As measured, bulk GaN (wurtzite, P63mc) has a band gap of 3.4 eV (optical). We ran HSE06@PBE on the (10-10) wurtzite gallium nitride surface (#186) (8.4 Å slab) and found that its theoretical smallest direct gap is 2.692 eV.
Experiment gives bulk CdSnAs2 (chalcopyrite, I-42d) a band gap of 0.26 eV. We ran PBEsol+D3(BJ) on the (110) chalcopyrite cadmium tin arsenide surface (#122) (4.3 Å slab) and found that its theoretical smallest direct gap is 1.140 eV.